Crystal	Space group	Case	Method	Result	expt.
ZrCuSiAs-type LaZnAsO	-	-	HSE	calculated bandgap 1.3 eV	band gap = 1.5 eV (tetragonal ZrCuSiAs-type, quoted from earlier work)
Tl2Na2TiTe4	C222	at the lattice parameters of Cs2Na2TiTe4	HSE	calculated direct band gap 2.137 eV	-